DFT results

According to PBEsol ΔSCF on HSE06 geometries, a Si atom (bonded to 4 O at 1.59 to 1.63 Å; 2.7 Å from the defect's centre; 2.2 Å into the amorphous SiO2 from the interface) at an O vacancy (charge +2; 3.0 Å into the amorphous SiO2 from the interface) in a stack of amorphous SiO2 on amorphous InGaZnO4 (remark: atoms' shifts narrowly missed their lab check; one small model of the interface; includes a wider rearrangement of the stack; atoms move off their sites; the frozen core made Si's shifts 12% too large in test molecules; not converged with the cell's size) has a Si 2p core-level shift relative to the same atom in the defect-free structure of 0.29 eV and an initial-state contribution to the Si 2p core-level shift relative to the same atom without the defect of 0.27 eV.

At the ωB97M-V//ωB97X-D3(BJ) level, gaseous Bi(SiH3)3 (name: tris(silyl)bismuth) (remark: not checked against measurements) shows a vertical ionization energy of 8.69 eV, an IE_ad of 7.80 eV, an adiabatic EA of 0.37 eV and an anion vertical electron detachment energy (VEDE) of 1.45 eV.

At the harmonic transition-state theory on r²SCAN+rVV10//rev-vdW-DF2 level, the formation of HCl* and H* from H₂* and Cl* on the Ni-terminated (100) facet of delta-Ni₂Si (axis convention b < a < c) (remark: the same calculation in rev-vdW-DF2 missed its lab check on barriers; only an estimate, as no saddle converged) shows a log10 of the forward rate coefficient in s⁻¹ per surface site at 200 °C, for unit coverages of the reactants of 1.0, a log10 of the forward rate coefficient in s⁻¹ per surface site at 300 °C, for unit coverages of the reactants of 3.1, a log10 of the forward rate coefficient in s⁻¹ per surface site at 400 °C, for unit coverages of the reactants of 4.6 and a common logarithm of the rate constant of the back reaction in s⁻¹ per site, at 300 °C and unit coverages of 12.5.

According to r²SCAN, an In atom (neighbours O at 2.08, 2.13, 2.14, 2.18 and 2.20 Å; H at 2.09 Å; nearest metal Ga at 2.91 Å; 2.09 Å from the defect) at an O vacancy holding two H (charge +1; as H2; the missing O was bonded to 2 In, 1 Ga and 1 Zn; nearest metals Zn at 2.3 Å, In at 2.3 Å, In at 2.5 Å, Ga at 2.5 Å and In at 3.3 Å) in In-Ga-Zn oxide (amorphous, 1:2:1 metal atomic ratio) (remark: not checked against measurements; a learned potential made the glass; this method's Ga and In couplings were 30 to 70% too small in two measured radicals; the isotropic part lacks core polarization; this form is never the stable one in HSE06) has an A_iso(¹¹⁵In) of 424 MHz, an A_min(¹¹⁵In) (hyperfine principal value of smallest magnitude) of 392 MHz, a principal value of A(¹¹⁵In) with the second-largest magnitude of 395 MHz and a ¹¹⁵In hyperfine coupling tensor principal component (largest in magnitude) of 486 MHz.

At the r²SCAN level, La2BiN [P4/nmm] (remark: without dispersion, so weakly bound layers or chains may lie too far apart) shows a lattice parameter a of 4.833 angstrom and a lattice parameter c of 9.562 angstrom. In the lab, it shows a = 4.806, c = 9.483 Å.

According to RPBE ΔSCF on r²SCAN+rVV10 geometries, a Hf atom (in C11H13Hf; bonded to H and 11 C, and to 2 Ru of the surface) of reacted HfCp2Me2 (split into C11H13Hf (on Ru) and CH3 (on Ru)) on bare Ru(0001) surface (coverage 0.99 per nm²) (remark: not checked against measurements; other products may be lower; less sure for a transition metal in a compound) has a core-level Hf 4f7/2 binding-energy shift (relative to Hf bonded to 12 C in gaseous HfCp2Me2, after adding the adsorbate-free surface's work function) of -0.43 eV.

According to CCSD(T)//PBE0-D3(BJ), the gas-phase reaction NbCl5 + H2O → NbCl4(OH) + HCl (remark: not checked against measurements) has an enthalpy of reaction at 298 K of -2.0 kJ/mol.

At the ωB97M-V//ωB97X-D3(BJ) level, S(OH)₂⁺ formation from gaseous SO(OH)₂⁺ by neutral loss of O (parent molecule: sulfurous acid) (remark: not checked against measurements) shows a dissociation energy at 0 K of 3.38 eV.